Calculated properties

Q: What does HSE give for trigonal Zn2SrSb2 (P-3m1)?
A: The calculated band gap is 0.38 eV.
Experimentally, it has a band gap of 0.27 eV (polycrystal, thermal gap from the Seebeck maximum).

Task: estimate the HSE result for tetragonal InAu3 (I4/mmm).
Answer: calculated band gap 0.00 eV

Task: estimate the HSE result for triclinic C12H13NO3RuSi (P-1).
Answer: calculated band gap 3.53 eV

Q: What does HSE give for monoclinic Sc2I2Cl (C2/m)?
A: The calculated band gap is 1.03 eV.

Q: What does HSE give for tetragonal InY5Te4 (I4/m)?
A: The calculated band gap is 0.00 eV.

Q: What does r²SCAN give for rhombohedral HfBe2Ba2O6 (R-3m)?
A: The calculated band gap is 5.29 eV.

Q: What does HSE give for trigonal Mo2CrRbO8 (P-3m1)?
A: The calculated band gap is 4.20 eV.

Task: estimate the HSE result for monoclinic NpTlLiBr5 (C2/c).
Answer: calculated band gap 3.53 eV

Task: estimate the r²SCAN result for tetragonal ZnCrV2 (P4/mmm).
Answer: calculated band gap 0.00 eV

Task: estimate the GW (G0W0 from r2SCAN) result for murdochite-type MnNi6O8.
Answer: calculated band gap 2.83 eV

Q: What does HSE give for orthorhombic AgRb3F4 (Pmn21)?
A: The calculated band gap is 4.27 eV.

Task: estimate the r2SCAN+rVV10 result for monoclinic LaBr2Cl (P21/m).
Answer: calculated band gap 3.73 eV